First-principles data

Q: What does r²SCAN-L give for Ga2In2N3As (space group Pm, #6) (remark: doubtful: it includes the strain energy of another functional's geometry)?
A: The energy of formation is -0.10 eV per atom.

Q: What does GFN1-xTB (tight binding) give for In3BP4 (space group P-4m2, #115)?
A: The elastic constant C44 is 29.20 GPa, the Poisson's ratio (Hill average) is 0.356, the Vickers hardness (empirical estimate) is 3.919 GPa, the longitudinal speed of sound in a polycrystal is 5.143 km/s, the transverse speed of sound in a polycrystal is 2.432 km/s and the elastic Debye temperature is 287.9 K.

Q: What does r2SCAN give for Ga2Ag2STe3 (space group C2, #5)?
A: The hole mass (harmonic mean over directions) is 0.226 m_e.

Q: What does HSE06 give for the Y-Ag-Zn compound YAg2Zn2 (space group I4/mmm, #139) ((110) biaxial strain, ε = -1.2%)?
A: The lowest optical phonon at the zone centre (negative if imaginary) is 93.35 cm⁻¹.

Q: What does r²SCAN+D4 give for the cesium silver arsenide Cs2AgAs (space group Cmcm, #63) ((001) biaxial strain, ε = +4.5%) (remark: without LO-TO splitting)?
A: The top optical phonon is 209 cm⁻¹.

Task: estimate the MACE-MPA-0+D3(BJ) (machine-learned potential) result for VSc3O4Cl4 (space group Fmm2, #42).
Answer: volume 18.3 Å³ per atom

Q: What does PET-OMat-S (machine-learned potential) give for the Ta-Cr compound Ta4Cr3 (space group P6/mmm, #191) ([0001] axis strained uniaxially by +2.4%)?
A: The volume is 15.7 Å³ per atom.

Task: estimate the PBEsol result for Lu3LaSe4F4 (space group Imm2, #44).
Answer: lowest optical phonon at the zone centre (negative if imaginary) 62.47 cm⁻¹, mean electronic relative permittivity 6.859 and long-wavelength refractive index (mean over directions) 2.619

Task: estimate the r2SCAN result for chalcopyrite CuInSe2 (space group I-42d).
Answer: volume 24.6 Å³ per atom
Experiment gives it a volume of 24.26 Å³/atom (diffraction).

Task: estimate the r2SCAN result for In2GaAsBi2 (space group Imm2) (remark: metallic, and in good metals electrons carry most of the heat; the lattice part leaves out scattering by electrons, so may be too high).
Answer: lowest optical phonon at the zone centre (negative if imaginary) 26.70 cm⁻¹, mean lattice thermal conductivity at 300 K 4.461 W/(m K) and mean lattice thermal conductivity at 300 K with a single isotope of each element 4.466 W/(m K)

Task: estimate the PBEsol result for the rubidium scandium indium bromide Rb2ScInBr6 (space group R-3, #148).
Answer: static permittivity 12.9

Task: estimate the r2SCAN result for marcasite FeS2 (space group Pnnm) (+1.5% biaxial strain in the (001) plane).
Answer: lowest optical phonon at the zone centre (negative if imaginary) 207.4 cm⁻¹, mean lattice thermal conductivity at 300 K 44.88 W/(m K) and mean lattice thermal conductivity at 300 K with a single isotope of each element 48.31 W/(m K)
Measurements on unstrained FeS2 (pyrite, Pa-3) find a thermal conductivity of 37.9 W/(m K) (273 K).

Task: estimate the PBEsol result for antiperovskite AlLa3N (space group Pm-3m, #221).
Answer: lowest optical phonon at the zone centre (negative if imaginary) 73.73 cm⁻¹

Q: What does r2SCAN give for CaSrZnN2 (space group I4mm)?
A: The mean lattice thermal conductivity at 300 K is 4.850 W/(m K), the lattice thermal conductivity across the c axis at 300 K is 4.754 W/(m K), the lattice thermal conductivity along the c axis at 300 K is 5.042 W/(m K) and the mean lattice thermal conductivity at 300 K with a single isotope of each element is 4.938 W/(m K).

Q: What does HISS give for FeCo4 (space group I4/m) (remark: doubtful: it relaxed to a cell whose proportions differ from the given one's by over 8%)?
A: The density of states within about 0.2 eV of the Fermi level is 0.224 states/eV per atom, the spin polarisation near the Fermi level is -6.93 % and the largest spin moment on one atom is 3.293 μB.

Q: What does r2SCAN give for WPtAu (space group I4mm) (on the lattice of WPtNi)?
A: The density of states within about 0.2 eV of the Fermi level is 0.422 states/eV per atom, the mean Fermi velocity is 6.685 10⁵ m/s, the Drude plasma energy (mean over directions) is 6.625 eV, the Drude plasma energy (in the basal plane) is 7.113 eV, the resistivity times mean free path, ρλ (mean over directions) is 8.792 10⁻¹⁶ Ω m² and the resistivity times mean free path, ρλ (in the basal plane) is 7.726 10⁻¹⁶ Ω m².

Task: estimate the r2SCAN result for ZnCd4S2Se3 (space group Imm2).
Answer: hole mass (harmonic mean over directions) 0.299 m_e

Task: estimate the PBEsol result for MgCa2Te2S (space group Immm, #71).
Answer: bulk modulus 47 GPa

Q: What does PBEsol give for Sr2Ba2SbBr5 (space group Immm, #71)?
A: The bulk modulus is 24 GPa.

Task: estimate the PBEsol result for the titanium vanadium carbide Ti2V3C4 (space group C2/m, #12).
Answer: volume 10.0 Å³ per atom

Task: estimate the HSE06 result for SrNiPtZn2 (space group Cmcm).
Answer: energy of formation -0.45 eV per atom

Task: estimate the LDA result for the W-Rh-Pt compound W3Rh2Pt (space group P4/mmm, #123).
Answer: calculated band gap 0.00 eV

Task: estimate the PBEsol result for the Ti-Nb-Mo compound TiNbMo4 (space group F-43m, #216).
Answer: Poisson's ratio (Hill average) 0.374, longitudinal speed of sound in a polycrystal 5.913 km/s, transverse speed of sound in a polycrystal 2.655 km/s and elastic Debye temperature 349.5 K

Q: What does LDA give for Ga3In3S3TeSe2 (space group P31m, #157)?
A: The volume is 25.3 Å³ per atom.

Task: estimate the DD-RSH-CAM result for cassiterite (stannic oxide) ([001] axis strained uniaxially by -3%).
Answer: calculated band gap 4.28 eV
As measured, unstrained SnO2 (rutile, P42/mnm) has a band gap of 3.6 eV (single crystal).

Task: estimate the optB88-vdW+SOC result for L21 Co2MnGe (at 7.5 GPa).
Answer: net moment 1.25 μB per atom
In experiments on Co2MnGe (Fm-3m) at ambient pressure, the saturation moment per atom is 1.25 μB (polycrystal, 4.2 K, magnetisation at 70 kOe).

Q: What does PET-OMat-S+D3(BJ) (machine-learned potential) give for BeMgSn2As4 (space group I-42m)?
A: The energy of formation is -0.19 eV per atom.

Task: estimate the TASK result for barium metatantalate (BaTa2O6) (space group P-31m, #162) ((11-20) biaxial strain, ε = -3%).
Answer: calculated band gap 5.35 eV
Measurements on unstrained BaTa2O6 (orthorhombic) find a band gap of 4.1 eV.

Q: What does r2SCAN give for Sn4PbMgSe3S3 (space group P2/m, #10)?
A: The bulk modulus is 47 GPa.

Q: What does HSE06 give for the lithium zirconium ruthenium phosphide LiZrRuP (space group F-43m, #216)?
A: The energy of formation is -0.79 eV per atom.

Task: estimate the LDA result for the Ti-Nb-Al compound TiNbAl (space group P63/mmc, #194).
Answer: energy of formation -0.34 eV per atom

Q: What does GFN1-xTB (tight binding) give for Sn2Ge4SiC (space group Fmm2, #42) ([001] axis strained uniaxially by +2.4%)?
A: The energy relative to the unstrained cell is 2.538 meV/atom and the uniaxial stress, positive in tension is 1.543 GPa.